* A-type yttria: r²SCAN+D3(BJ) volume 13.4 Å³/atom [measured: Y2O3 (Ia-3): volume = 14.91 Å³/atom (diffraction)]
* Ca2Zn3Se4Te in R3m: PET-MAD-S 1.6 (machine-learned potential) volume 28.5 Å³/atom